Calculations on NbS2F2 [P-1] with DFT (LDA) yield a calculated widest band gap in the vicinity of the Fermi level of 1.536 eV and a calculated E_LUMO − E_HOMO of 1.536 eV. With DFT-HSE06, we obtain for K2Al2O3F2 [C2/m] a calculated widest band gap in the vicinity of the Fermi level of 5.733 eV and a calculated E_LUMO − E_HOMO of 5.733 eV. With DFT-r2SCAN, we obtain for As replacing P in a sheet of NaAlP2Se6 (with 25% arsenic) a calculated widest band gap in the vicinity of the Fermi level of 2.336 eV and a calculated E_LUMO − E_HOMO of 2.336 eV. Measurements on undoped CuSiO3 (dehydrated dioptase, R-3) find a band gap of 3.52 eV (powder, 300 K, UV-VIS reflectance). Calculations on P replacing Cu in CuSiO3 [Pmma] (on 1 of 6 sublattice sites) with r2SCAN+D3(BJ) (remark: not the ground state) yield a calculated widest band gap in the vicinity of the Fermi level of 1.957 eV and a calculated E_LUMO − E_HOMO of 0.181 eV. With DFT-HSE06, we obtain for neutral antisite Al on the As sublattice (site 2 of 5) in GaAl5PAs5 [Pmm2] (24-site supercell) a calculated widest band gap in the vicinity of the Fermi level of 0.401 eV and a calculated E_LUMO − E_HOMO of 0.000 eV. Experiment gives undoped AgC4NH3I (P-1) an optical gap of 2.92 eV (powder, diffuse reflectance). With r2SCAN+rVV10, we obtain for a neutral I vacancy in AgC4NH3I [P-1] (60-site supercell) a calculated widest band gap in the vicinity of the Fermi level of 2.020 eV and a calculated E_LUMO − E_HOMO of 0.039 eV. As measured, In2S3 (I41/amd) has a band gap of 2.1 eV. With WC, we obtain for epsilon-In2S3 a calculated widest band gap in the vicinity of the Fermi level of 0.305 eV and a calculated E_LUMO − E_HOMO of 0.305 eV. In experiments on undoped HgO (Pnma), the band gap is 2.2 eV. Calculations on Bi replacing Hg in orthorhombic HgO (with 12.5% bismuth) with HSE06+D3(BJ) yield a calculated widest band gap in the vicinity of the Fermi level of 1.560 eV and a calculated E_LUMO − E_HOMO of 0.000 eV.